DFT results

PBEsol run on α-lithium aluminum oxide (R-3m, No. 166), (11-20) surface plane, 5.6-Å-thick slab finished: mean distance to the closest neighbouring atom = 1.847 Å, extent of the slab's atomic coordinates along the surface normal = 4.257 Å, separation of the closest pair of atoms = 1.768 Å
PBE run on zircon-type scandium arsenate (I41/amd, No. 141), (110) surface plane, 7.2-Å-thick slab finished: E_vac − E_CBM = 4.71 eV
PBE run on Nb3SnS8, two-dimensional (2D) nanosheet finished: WF = 5.53 eV
PBE+D3(BJ) run on W2HfMoS4Se4 (Pm, No. 6) finished: ΔH_mix relative to WMoS2Se2 (Pm) and WHfS2Se2 (Pm) = -2.684 meV per atom
PBE run on ScInAl2N4 (R3m, No. 160), neutral In on the Sc site, 32-atom host supercell finished: mean radial shift ⟨Δr⟩ of the defect's first neighbours (negative if inward) = 0.049 Å, greatest distance moved by any host atom = 0.059 Å
PBE run on CrNiTe2 (Imm2, No. 44) finished: formation energy = -0.08 eV atom⁻¹
MACE-MPA-0 (machine-learned potential) run on C14 YOs2, substitutional Gd on the Y site, 1/12 substitution finished: substitution energy = 0.14 eV
PBE run on YScCo4B4 (P4/mmm, No. 123) finished: density of states within about 0.4 eV of the Fermi energy = 0.455 states/eV per atom
r2SCAN run on TeSe5 (P1), Bi substituting for Se (site 1 of 5), 1 in 25 finished: substitution energy = 0.16 eV
mBJ run on InAl2Sb3 (P3m1, No. 156), neutral Sb on the In site, 24-atom host supercell finished: computed largest gap near EF = 0.338 eV, computed energy gap between occupied and unoccupied states = 0.338 eV
PBE+D3(BJ) run on ordered InSe0.75S0.25 (Pmn21, No. 31), two-dimensional (2D) nanosheet, number of layers: 1 (remark: doubtful) finished: E_vac − E_CBM = 4.44 eV
r2SCAN run on In4GaSb5 (I-4m2) finished: formation energy = -0.22 eV atom⁻¹
PBE run on Ba2MgReO6 (Fm-3m), neutral Ba vacancy, 30-atom cell finished: mean radial shift ⟨Δr⟩ of the defect's first neighbours (negative if inward) = 0.038 Å, greatest distance moved by any host atom = 0.105 Å
WC run on Si7Sb (Amm2, No. 38), mid pair (remark: doubtful: it includes the strain energy of another functional's geometry) finished: pair association energy (negative favors association) = 0.200 eV
PBE run on Ba2ZnMoO6 (Fm-3m), (110) surface, 8.7 Å film finished: mean distance to the closest neighbouring atom = 2.108 Å, extent of the slab's atomic coordinates along the surface normal = 8.379 Å, separation of the closest pair of atoms = 1.777 Å
PBE+D3(BJ) run on Zn3O2S (Imm2), (100) surface, 6.9 Å film finished: E_vac − E_CBM = 4.19 eV
r2SCAN run on ZrTi3Ge4Si4 (C222, No. 21) finished: density = 5.681 g/cm^3, mean distance to the closest neighbouring atom = 2.595 Å, cell length a = 8.554 Å, b-axis length = 8.752 Å, unit-cell parameter c = 4.979 Å, average bond length from Ti to its 10 closest atoms = 2.755 Å
r2SCAN run on Ga2AlPAs2 (Imm2, No. 44) finished: computed electronic band gap = 1.75 eV
PBE run on Mo3Al (Immm, No. 71), (010) surface plane, 8.8-Å-thick slab finished: specific surface energy = 2.38 J/m²
revTPSS run on alpha-cristobalite silica (P41212, No. 92), (100) surface plane, 5.0-Å-thick slab finished: E_vac − E_CBM = 2.56 eV [measured: SiO2 (amorphous): electron affinity 0.9 eV (298 K)]
PBE run on platinum finished: direction-averaged Drude plasma frequency = 8.540 eV, direction-averaged resistivity scaling figure of merit (ρ0λ) = 3.557 10⁻¹⁶ Ω m² [measured: plasma energy 5.15 eV (Drude fit by eye to infrared optical constants)]
PBEsol run on WPt3 (I4/mmm, No. 139), (100) surface plane, 7.8-Å-thick slab (remark: doubtful: it includes the strain energy of another functional's geometry) finished: specific surface energy = 2.74 J/m²
PBEsol run on orthorhombic lanthanum gallate (Pnma, No. 62), (100) surface plane, 11.0-Å-thick slab finished: E_vac − E_CBM = 3.30 eV
PBE run on RhCo2 (P-3m1, No. 164), (10-10) surface plane, 6.8-Å-thick slab finished: WF = 4.61 eV